First-principles data

Task: estimate the HSE06+D3(BJ) result for InTe (indium(II) telluride) in C2/m, no. 12 (on the lattice of InSe).
Answer: calculated direct band gap 1.596 eV
As measured, unstrained InTe (tetragonal TlSe-type, I4/mcm) has a band gap of 0.4 eV (77 K, scanning tunnelling spectroscopy).